Calculated properties

HSE (33% exact exchange) defect energies in mass action predicts that SnO grown at 700 °C (anion share 1) with Li at a doping level of 10^19.6 cm⁻³ has a log10 of the free hole concentration p in cm⁻³ of 19.47, a log10 of the compensating charge concentration in cm⁻³ of 15.15 and a supersaturation (μ − μ_sat) of -0.0432 eV.
r2SCAN meta-GGA predicts that Tb2Al3C3H2 (R3m) has a volumetric mass density of 5.90 g/cm3 and a DOS(E_F) of 0.162 per eV per atom.
r2SCAN+rVV10 predicts that Rb3TaS4 (P-421c) has a formation energy per atom of -1.47 eV per atom.
r2SCAN meta-GGA predicts that a (110)-oriented surface of Heusler Au₂ZrIn (Fm3̄m, No. 225) has an electron work function of 4.57 eV.
DFT (PBE) gives a (112̄1)-oriented surface of hexagonal LaRhPb (P6̄2m, No. 189) a surface energy γ of 0.78 J/m².
r2SCAN meta-GGA predicts that Si: the Si(001) surface with 1 C, 1 Si, 1 Sn and 2 H added, structure 7b2b21 has a ΔE vs. initial structure of -0.43 eV.
vdW-DF-cx gives trigonal Li₂PdCl₆ (P3̄1m, No. 162) a formation energy per atom of -1.09 eV per atom.
r2SCAN+rVV10 gives monoclinic Th₃AsO₅ (C2/m, No. 12) a volumetric mass density of 9.81 g/cm3 and a cohesive energy per atom of 7.77 eV per atom.
VASP (PBE) gives the NbN–HfO₂–SiO₂ trilayer (HfO₂ thickness 2.5 nm, SiO₂ thickness 0.4 nm, cap-plane Sc count 2, O-plane N count 3) a threshold voltage of 0.393 V, a log10(J_G) of -5.82 A/cm², a channel carrier density n_s of 5.21 10¹²/cm² and a WF_eff of 4.59 eV.
r2SCAN meta-GGA predicts that triclinic TaSbO₅ (P1̄, No. 2) has a volumetric mass density of 7.69 g/cm3, a decomposition energy ΔE_d (compound minus competing phases) of -25 meV per atom and a cohesive energy per atom of 5.81 eV per atom.
r2SCAN+rVV10 gives cubic Cs₂ThI₆ (Fm3̄m, No. 225) a volumetric mass density of 4.91 g/cm3, a decomposition energy ΔE_d (compound minus competing phases) of -60 meV per atom and a cohesive energy per atom of 3.49 eV per atom.
HSE06 hybrid DFT gives rhombohedral RbGeCl₃ (R3m, No. 160) a theoretical band-gap energy of 2.04 eV. In the lab, RbGeCl3 (P21/m) shows an optical gap of 3.9 eV (powder, UV-visible absorption edge).